Computed values

Q: What does PBE give for Al2GaN3 in Cm, no. 8 (ordered, space group Cm, 39% unlike pairs)?
A: The volume is 11.0 Å³ per atom.

Q: What does rev-vdW-DF2 give for FeBiO3 in P4mm, no. 99 ((001) plane strained biaxially by +1.6%)?
A: The volume is 13.2 Å³ per atom.
Experiment gives unstrained FeBiO3 (R3c) a volume of 12.47 Å³/atom (295 K, diffraction).

Task: estimate the PET-OMat-S (machine-learned potential) result for α-NaS.
Answer: volume 22.9 Å³ per atom
Experiment gives NaS (R-3m) a volume of 26.23 Å³/atom (diffraction).

Q: What does PBEsol give for TaAgP2 in R-3m, no. 166?
A: The volume is 16.5 Å³ per atom.

Q: What does GFN1-xTB (tight binding) give for CuCl2 in P4/mmm?
A: The volume is 23.5 Å³ per atom.
Experiment gives CuCl2 (C2/m) a volume of 21.92 Å³/atom (diffraction).

Q: What does PET-OMAD-S (machine-learned potential) give for ilmenite TiMgO3 ((0001) plane strained biaxially by -1%)?
A: The volume is 10.1 Å³ per atom.
Experimentally, unstrained TiMgO3 (R-3) has a volume of 10.26 Å³/atom (diffraction).

Q: What does rigid-ion Morse (force field) give for ZnO ((0001) plane strained biaxially by -0.75%)?
A: The volume is 11.6 Å³ per atom.
In the lab, unstrained ZnO (P63mc) shows a volume of 11.90 Å³/atom (293 K, diffraction).

Q: What does MACE-MPA-0 (machine-learned potential) give for AlCu3 in P-3m1, no. 164 (at p = 2 GPa)?
A: The volume is 12.6 Å³ per atom.

Task: estimate the SevenNet-l3i5 (machine-learned potential) result for NiFeBi2O6 in R3, no. 146 (+1.5% uniaxial strain parallel to [0001]).
Answer: volume 12.9 Å³ per atom

Task: estimate the PBE result for In4La3Ca in I4mm, no. 107.
Answer: volume 30.5 Å³ per atom

Q: What does PBEsol give for Fe2Co2Ni in I4mm?
A: The volume is 10.8 Å³ per atom.

Q: What does r2SCAN give for Ta2LiKO6 in Cmmm, no. 65?
A: The volume is 12.4 Å³ per atom.

Q: What does PBEsol give for PbSnGeSiO8 in P2, no. 3?
A: The volume is 10.5 Å³ per atom.

Task: estimate the MACE-MPA-0 (machine-learned potential) result for Ir4SiGe3 in Cm, no. 8.
Answer: volume 16.0 Å³ per atom

Q: What does PW91 give for AlCdZr4C2 in P-6m2, no. 187?
A: The volume is 17.8 Å³ per atom.

Task: estimate the PBEsol+D3 result for CdZnSe2 in P3m1.
Answer: volume 25.1 Å³ per atom

Q: What does r2SCAN give for GaInP2 in P3m1, no. 156 (+1% uniaxial strain parallel to [0001])?
A: The volume is 23.1 Å³ per atom.

Task: estimate the PBEsol result for PdPtGeSi in P2_1/m, no. 11 ((100) plane strained biaxially by +0.5%).
Answer: volume 15.5 Å³ per atom

Task: estimate the PBE result for MnB2 in P6/mmm (remark: not the ground state).
Answer: volume 7.5 Å³ per atom
As measured, it has a volume of 7.93 Å³/atom (diffraction).

Task: estimate the rev-vdW-DF2 result for CoI2 in P-3m1, no. 164 (at p = 2 GPa).
Answer: volume 25.1 Å³ per atom

Task: estimate the PBEsol result for BiSn2KF2 in P-6m2, no. 187 (at p = 2 GPa).
Answer: volume 20.7 Å³ per atom

Q: What does PBEsol give for ZrNiTl2Te4 in I-42m, no. 121?
A: The volume is 28.5 Å³ per atom.

Task: estimate the PBEsol result for SrC2N2S2 in C2/c, no. 15 (-0.8% uniaxial strain parallel to [010]).
Answer: volume 18.5 Å³ per atom
As measured, unstrained SrC2N2S2 (C2/c) has a volume of 19.12 Å³/atom (diffraction).

Task: estimate the PBEsol result for TiMo2HfO8 in Pm, no. 6 (at p = 8 GPa).
Answer: volume 10.9 Å³ per atom